Task: estimate the DFT-LDA result for ordered Zr₁.₅Ti₀.₅PSe₂ (space group Pm, no. 6) (remark: doubtful: it includes the strain energy of another functional's geometry).
Answer: formation energy referenced to the R3̄m phases of Ti₂PSe₂ and Zr₂PSe₂ 16.99 meV/atom

Q: What does HSE03 give for W₂GeC (space group P6₃/mmc, no. 194)?
A: The lowest q = 0 optical phonon frequency ν_opt (minus sign if imaginary) is 56.23 cm-1.

Task: estimate the HSE06+D3(BJ) result for ordered AlTe₀.₇₅S₀.₂₅ (space group Cm, no. 8).
Answer: reciprocal of the direction-averaged inverse hole effective mass 0.396 m_0, isotropic shear modulus μ (Hill approximation) 18.92 GPa, modulus of elasticity (Hill average) 47.11 GPa, maximum zone-centre vibrational frequency of the computational cell 470.1 cm-1, formation energy referenced to the P3̄m1 phases of AlTe and AlS 41.69 meV/atom and Hill-averaged Poisson ratio 0.245

Q: What does PET-OMat-S (machine-learned potential) give for Pb₆S₃SeTe₂ (space group C2/m, no. 12)?
A: The bulk elastic modulus is 46 GPa.

Task: estimate the rVV10 result for Hf₃S₄Te₂ (space group C2/m, no. 12).
Answer: bulk elastic modulus 29 GPa

Task: estimate the DD-r2SCANH result for Li3N (space group Pm-3m) (+2% uniaxial strain along [001], other dimensions held).
Answer: theoretical band gap 2.21 eV
Measurements on unstrained Li3N (hexagonal alpha-Li3N, P6/mmm) find a band gap of 2.18 eV (single crystal, optical measurement).

Task: estimate the SevenNet-l3i5 (machine-learned potential) result for ordered Bi₂AsSe₁.₅S₀.₅ (space group Cm, no. 8).
Answer: bulk elastic modulus 19 GPa

Q: What does DFT-LDA give for KNbF₆ (space group Fm3̄m, no. 225)?
A: The theoretical direct gap Eg,dir is 5.809 eV.

Q: What does Hartree-Fock give for NaSbSe₂ (space group R3̄m, no. 166) (+1.5% biaxial strain in the (11-20) plane)?
A: The cell volume per atom is 28.5 A^3/atom.

Task: estimate the HSE06 hybrid DFT result for InNbO4 (space group I41/a) (on the lattice of BiNbO4).
Answer: theoretical band gap 3.54 eV

Q: What does HSE06 hybrid DFT give for Ba₂CdH₆ (space group Fm3̄m, no. 225)?
A: The lowest q = 0 optical phonon frequency ν_opt (minus sign if imaginary) is 90.84 cm-1.

Task: estimate the LMBJ result for Rb₂KTlI₄ (space group P2/m, no. 10) (remark: doubtful).
Answer: reciprocal of the direction-averaged inverse hole effective mass 2.056 m_0